ZrTi3C2S2 [P3m1] | PET-OMat-S (machine-learned potential) | formation energy per atom -1.29 eV per atom
Mg₃ZrCu₄(101̄0) surface [R3̄m], slab thickness = 6.4 Å | HSE (remark: doubtful: it includes the strain energy of another functional's geometry) | γ_surf 1.41 J/m^2
Rh₄Pt(001) surface [I4/m], slab thickness = 7.6 Å | r2SCAN+SOC | electron work function 5.24 eV
FeCo₈Ni₃ [P3̄1m] | r2SCAN+rVV10 (remark: doubtful: it includes the strain energy of another functional's geometry) | formation energy per atom -0.02 eV per atom
AlAsO₄ (aluminium arsenate) [Cmmm], (100)-oriented surface, slab thickness = 6.0 Å | GGA-PBEsol | γ_surf 1.99 J/m^2
Mg5S4Se [I4/mmm] | DFT-LDA | harmonic average of the effective mass of holes over crystal directions 0.458 m0 | G_VRH 55.52 GPa | Young's modulus (Voigt–Reuss–Hill average) 135.1 GPa | single-crystal elastic constant C11 153.2 GPa | single-crystal elastic constant C12 44.16 GPa
La3In3Ga [P-1], neutral In-on-Ga antisite, 28-atom cell, from the pure elements | HSE (remark: doubtful: it includes the strain energy of another functional's geometry) | E_f 0.18 eV
HgGeF₆ [R3̄], Liᵢ (q = 0) defect, supercell of 32 atoms | HSE | theoretical max. energy gap near E_F 4.520 eV | theoretical highest occupied to lowest unoccupied eigenvalue gap 0.000 eV
Ni₂Zr₂Ge₃(110) surface [Cmcm], slab thickness = 7.6 Å | HSE | electron work function 3.55 eV
A15 V₃Sb, In_Sb defect, 1 of 8 replaced | HSE | substitutional energy 1.80 eV
Ru₂Al₃ [I4/mmm], Cd_Ru defect, 1 of 10 replaced | GGA-PBEsol | density of states within about 0.4 eV of the Fermi energy 0.287 states/eV per atom
BaPdGa6 [P4/mmm], Li substituting for Pd, 1 in 4 | GGA-PBEsol | substitutional energy 1.42 eV
wurtzite aluminum arsenide | r2SCAN+rVV10 | average volume per atom 22.7 Å³/atom; vs measured: AlAs (F-43m): volume 22.67 Å³/atom (diffraction)
Mg₁₅Y [P6̄m2], Cd_Mg defect (site 1 of 5), 1 of 45 replaced | r²SCAN | unit cell dimension a 6.475 Å | lattice constant c 10.30 Å | average of the 12 shortest interatomic distances from the doping site 3.166 Å | volumetric strain based on volume per atom -0.349 %
MgLaPd₂Ge₂, slab model of the (101̄0) surface, thickness: approx. 8 Å, indexing: ordered cell, substitution: Pt for outermost Pd | HSE | theoretical band gap 0.00 eV
TiMo3STe7 [Pm], neutral Te vacancy (site 7 of 7), 24-atom cell, from the pure elements | r2SCAN+rVV10 | E_f 3.05 eV